Simulation summary

AlGa5NP2As3 (space group Cm) by PET-MAD-S 1.6 (machine-learned potential) => bulk elastic modulus 81 GPa
rhombohedral Bi2SSeTe (space group #160) by r2SCAN meta-GGA => electron effective mass 0.13 m_e
hexagonal CuS by PET-MAD-S 1.6 (machine-learned potential) => formation energy -0.30 eV atom⁻¹; vs experiment: formation enthalpy = -53.1 kJ/mol, or -0.275 eV/atom (298 K)
monoclinic Ta$_2$PdS$_6$ (space group C2/m, no. 12), neutral Pd-on-S antisite (site 2 of 3), 27-atom cell by rev-vdW-DF2 => mean radial displacement of the defect's first coordination shell (positive outward) 0.016 Å, largest displacement magnitude among host-lattice atoms 0.095 Å
wurtzite GaP, (10$\bar{1}$0) surface plane, 6.7 Å film by PBE+D3(BJ) => calculated VBM–CBM gap 1.59 eV; vs experiment: GaP (P63mc): band gap = 2.19 eV (nanostructure, film, 10 K, photoluminescence excitation)
3R-CuInO$_2$, Pb incorporated on the Cu sublattice, 1 in 7 by DFT (PBE) => cell parameter a 3.361 Å, cell parameter along the c axis 18.11 Å, mean distance between the dopant and its 2 nearest neighbours 2.343 Å, lattice volume change on a per-atom basis 3.405 %
cubic CsAlO$_2$ (space group Fd$\bar{3}$m, no. 227), neutral Al interstitial, 32-atom cell, from the pure elements by DFT (PBEsol) (remark: doubtful: it includes the strain energy of another functional's geometry) => formation energy 5.51 eV
B2 NiAl, Pt incorporated on the Ni sublattice, 1 in 16 by DFT (PBEsol) => D(E) averaged from about 0.4 eV below to about 0.4 eV above E$_F$ 0.434 states/eV per atom
monoclinic Cd$_2$Zn$_6$S$_6$TeSe (space group Pm, no. 6) by DFT (PBE) => electron effective mass 0.14 m_e
tetragonal ordered Hf$_2$Al$_{0.75}$Ga$_{0.25}$ (space group P422, no. 89) by RPBE (remark: doubtful: it includes the strain energy of another functional's geometry) => Hf$_2$Ga–Hf$_2$Al mixing energy (I4/mcm endmembers as reference) -0.079 meV atom⁻¹
trigonal HfW$_5$N$_6$ (space group P$\bar{3}$1m, no. 162), neutral interstitial H atom, 36-atom cell by DFT (PBE) => D(E) averaged from about 0.4 eV below to about 0.4 eV above E$_F$ 0.406 states/eV per atom
rocksalt GeTe, (100) surface plane, 12.0 Å film by DFT (PBE) (remark: doubtful: it includes the strain energy of another functional's geometry) => γ$_{surf}$ 0.10 J m⁻²